DFT results

When orthorhombic In2LuMg (Cmcm, orthorhombic) is calculated with r²SCAN, the V/N is 23.2 A^3/atom.
When rhombohedral I6PbTe (R3, rhombohedral) is calculated with HSE06, the theoretical minimum direct band gap is 2.20 eV.
We ran r²SCAN on cubic Ba2H6Pt (Fm-3m, cubic) and found that its E_form is -0.56 eV per atom.
We ran r²SCAN on orthorhombic B4NbV (Immm, orthorhombic) and found that its theoretical density is 6.01 g/cc, its energy relative to the most stable decomposition products is 33 meV/atom, its cohesive energy per atom is 6.71 eV per atom and its DOS(E_F) is 0.29 per eV per atom.
When monoclinic As4ClNaO6 (C2/m, monoclinic) is calculated with HSE06, the theoretical minimum direct band gap is 4.76 eV.
As measured, Cs0.5Li0.5F (C2/c) has a volume of 17.88 Å³/atom (diffraction). When monoclinic ordered Cs0.5Li0.5F (C2/c, monoclinic) is calculated with r²SCAN, the V/N is 17.7 A^3/atom.
When orthorhombic F12Mg4Na3Rb (Cmcm, orthorhombic) is calculated with PBEsol, the magnetic moment per atom is 0.00 μB per atom.
We ran r²SCAN on hexagonal CuSr (P6_3/mmc, hexagonal) and found that its spectral width of the hyperbolic region is 0.00 eV, its chroma in the L*a*b* color space is 18, its L* is 84, its redness (a*) is 1, its colour coordinate b* is 18 and its lowest plasma energy ħω_p over all polarisations is 3.95 eV.
When trigonal CF2HfTi (P3m1, trigonal) is calculated with r²SCAN+rVV10, the planar-surface α_s is 45 %, the plasmonic quality factor −ε_1/ε_2 at 633 nm is 0.00 and the 633 nm reflectivity is 59 %.
We ran r²SCAN on hexagonal Al3Ga2IrTh3 (P-62m, hexagonal) and found that its V/N is 21.7 A^3/atom.
We ran phonons alone in r²SCAN, at 300 K on tetragonal Al3CuY (I4mm, tetragonal) and found that its electronic mean free path ℓ at T = 300 K calculated with r²SCAN is 17.0 nm.
We ran PBEsol, for the best-conducting or the mean polarisation on tetragonal Ac2Bi3LaTe2 (I4/mmm, tetragonal) (wavelength: 633, thickness: 10) and found that its ħω_p of the lowest plasmon (most conductive polarisation or polarisation average) is 10.73 eV.